[PET-OMAD-S+D3(BJ) (machine-learned potential)] AgCdGaTe3 [Cm], Cm order with 57% unlike pairs: K0 = 50 GPa
[r2SCAN50] Y2Ga4AlBN8 [Amm2, orthorhombic]: strong optical absorption onset E_onset at 10 μm⁻¹ = 5.821 eV, 589 nm reflectivity = 13.37 %, refractive index at a wavelength of 589 nm = 2.153, extinction coefficient at 589 nm = 0.000, refractive index at a wavelength of 193 nm = 2.690, extinction coefficient at 193 nm = 0.248
[mTASK] Mg2WO5 [Cmcm, orthorhombic]: me* = 1.31 m₀
[DFT-PBEsol] Cs4MgCdPb2 [C2/m]: computed VBM–CBM gap = 0.21 eV
[DFT-r2SCAN] Cu2ZnSnS4 [Pmn21], at 4 GPa: median energy of optical excitations = 5.029 eV
[DFT-PBEsol] Mg2ZnAl [Amm2, orthorhombic]: volume per atom = 18.6 Å^3/atom
[DFT (LDA)] TiVB6 [Cm, monoclinic]: average DOS within approximately ±0.2 eV of the Fermi level = 0.228 states/eV per atom
[DFT-r2SCAN] CsRb2TcO4 [I-4, tetragonal] (remark: doubtful: two programs disagree under PBEsol): formation energy = -1.72 eV per atom
[vdW-DF-cx] C8H2F4O4 [C2/m, monoclinic]: computed min. direct gap = 4.021 eV
[PBEsol+DMFT] GdMnRuSn2 [I-4m2]: largest paramagnetic-state d-shell local moment at long times = 3.261 Bohr magnetons, maximum equal-time d-shell moment = 3.468 Bohr magnetons
[DFT-r2SCAN] BAl2P2As [P3m1, trigonal]: vt (polycrystal) = 4.457 km/s, elastic Debye temperature θD = 558.5 K
[EAM (force field)] Ti2CoCu [I4/mmm, tetragonal]: elastic stiffness constant C44 = 77.15 GPa, Poisson's ratio (Voigt–Reuss–Hill average) = 0.352, longitudinal wave speed cL in a polycrystal = 5.272 km/s, vt (polycrystal) = 2.519 km/s, elastic Debye temperature θD = 345.4 K
[DFT-HSE06] SrIn [R-3m, rhombohedral], input structure in space group R-3m: K0 = 22 GPa
[DFT-PBEsol] MnCo3 [P63/mmc, hexagonal] (remark: doubtful): elastic stiffness constant C13 = 101.1 GPa, elastic stiffness constant C33 = 458.1 GPa, elastic stiffness constant C44 = 102.0 GPa, largest local spin magnetic moment μ_spin = 2.025 Bohr magnetons, Poisson's ratio (Voigt–Reuss–Hill average) = 0.250, longitudinal wave speed cL in a polycrystal = 6.520 km/s; vs expt.: Co0.75Mn0.25 (alloy, Fm-3m): ordered moment = 0.6 μB (for Co, average moment)
[r2SCAN+D3(BJ)] C6H4BCl3N2Se [C2/m, monoclinic], P = 3 GPa: minimum optical phonon frequency ω_min at the Γ point (imaginary modes negative) = 68.54 1/cm
[MS0] CdGeTeO6 [P-31m, trigonal] (remark: doubtful: it includes the strain energy of another functional's geometry): formation energy = -1.23 eV per atom